DFT results

crystal  symmetry  case  experimental value  method  remark  result
MoWNbS6  #156  -  -  rVV10  -  density of states within about 0.2 eV of the Fermi level 0.318 states/eV per atom; shear modulus (Hill average) 34.59 GPa; Young's modulus (Hill average) 86.56 GPa; elastic constant C11 200.0 GPa; elastic constant C12 59.05 GPa; elastic constant C13 14.91 GPa
RbF5  #141  -  -  optB88-vdW  -  volume 15.6 Å³ per atom
Al2CuIr  #67  -2.4% uniaxial strain along [010]  -  rMS-RPBEl  -  density of states within about 0.2 eV of the Fermi level 0.086 states/eV per atom
GaPtHfLi  #216  -  -  rSCAN  -  calculated band gap 1.53 eV
In2CuAg2  #12  -  -  PET-MAD-S 1.6 (machine-learned potential)  -  volume 18.6 Å³ per atom
VNi7  P-6m2  -  -  hybrid DFT (HSE06)  doubtful: a missing or small moment may come from starting with too little spin, or none  formation energy 0.12 eV per atom
CrMo2Zr2C5  #160  -  -  DFT (PBEsol)  -  density of states within about 0.2 eV of the Fermi level 0.406 states/eV per atom; spin polarisation near the Fermi level 28.91 %; largest spin moment on one atom 1.578 μB
PtFe3Si4  #146  -  -  rMS-RPBEl  -  largest spin moment on one atom 0.756 μB
S  #154  +4.5% biaxial strain in the (11-20) plane  unstrained S (Fddd): volume 25.52 Å³/atom (diffraction)  MACE-MPA-0+D3(BJ) (machine-learned potential)  -  volume 27.1 Å³ per atom
AgCs2SiBr5Cl  #107  -  -  DFT (r2SCAN)  -  bulk modulus 26 GPa
GaCuBeS3  #9  -  -  DD-r2SCANH  -  calculated smallest direct gap 3.082 eV
SnPt6Cr  #123  -  -  rVV10  -  density of states within about 0.2 eV of the Fermi level 1.147 states/eV per atom; spin polarisation near the Fermi level 51.46 %; largest spin moment on one atom 2.872 μB
CBr3F  Pnma  at 6 GPa  -  DFT-LDA  -  hole mass (harmonic mean over directions) 2.054 m_e
C14H8O2  #14  -  -  r2SCAN+D3(BJ)  -  calculated smallest direct gap 3.061 eV
Na2RbP  #160  on the lattice of CsNa2P  -  DFT (PBEsol)  -  density of states within about 0.2 eV of the Fermi level 0.220 states/eV per atom; mean Fermi velocity 1.347 10⁵ m/s
SnTa2S6  #2  -  -  r2SCAN+D3(BJ)  -  volume 22.1 Å³ per atom
α-WB  -  -  formation enthalpy -63 kJ/mol (α, tetragonal Bg α-MoB-type, 298 K)  hybrid DFT (HSE06)  -  formation energy -0.39 eV per atom
Hg3BeS4  #215  at 0.5 GPa  -  rMGGAC  -  calculated smallest direct gap 1.531 eV
As2O5  #194  -  -  PBEsol+D3(BJ)  -  calculated smallest direct gap 1.657 eV
Sn2Pb3Se2Te3  #12  -  -  hybrid DFT (HSE06)  -  formation energy -0.43 eV per atom
PtNa2C6N6  #162  +0.5% biaxial strain in the (0001) plane  -  mTASK  doubtful  mean electron effective mass 4.89 electron masses
Co2W5CrMo4  #12  -  -  DFT (r2SCAN)  -  density of states within about 0.4 eV of the Fermi level 1.171 states/eV per atom; shear modulus (Hill average) 86.38 GPa; Young's modulus (Hill average) 234.6 GPa; Poisson's ratio (Hill average) 0.358; longitudinal speed of sound in a polycrystal 5.342 km/s; transverse speed of sound in a polycrystal 2.513 km/s
CoPd2Pt4  R3m  -  -  DFT (r2SCAN)  -  net magnetic moment 0.49 μB per atom
FeN3O3Br  #186  at 3 GPa  -  DFT-LDA  doubtful  hole mass (harmonic mean over directions) 2.016 m_e